First-principles data

Task: estimate the PBE+U result for ZrGeO4 (P21/c).
Answer: harmonic average of the effective mass of holes over crystal directions 1.875 m_e

Task: estimate the optB88-vdW result for SiGe (R$\bar{3}$m) (+0.75% (0001) biaxial strain) (remark: doubtful: the gap is so narrow that the bands may be inverted).
Answer: m$_e$* 0.04 m_e

Q: What does PET-MAD-S 1.6 (machine-learned potential) give for PtAg$_2$H$_2$ (Immm)?
A: The E$_f$ is 0.08 eV atom⁻¹.

Q: What does r2SCAN meta-GGA give for TaW$_3$Mo$_2$ (Amm2) (strained +6.75% in shear between [100] and [001])?
A: The average DOS within approximately ±0.2 eV of the Fermi level is 0.415 states/eV per atom, the energy relative to the unstrained structure is 29.03 meV/atom and the shearing stress is 8.459 GPa.

Task: estimate the DFT (PBE) result for Hf$_3$Sn$_3$N$_8$ (P$\bar{6}$) (at 10 GPa).
Answer: m$_e$* 0.31 m_e

Task: estimate the revPBE+D3(BJ) result for CuGe$_2$N$_3$ (Cmc2$_1$) (-1.6% (001) biaxial strain).
Answer: average DOS within approximately ±0.4 eV of the Fermi level 0.040 states/eV per atom

Q: What does r2SCAN meta-GGA give for KTaO$_3$ (R3m) (remark: doubtful)?
A: The harmonic average of the effective mass of holes over crystal directions is 1.477 m_e.

Q: What does r2SCAN meta-GGA give for Li2CdSnS4 (Pmn21)?
A: The mean atomic volume is 22.8 Å³ per atom.
Measurements on it find a volume of 22.48 Å³/atom (296 K, diffraction).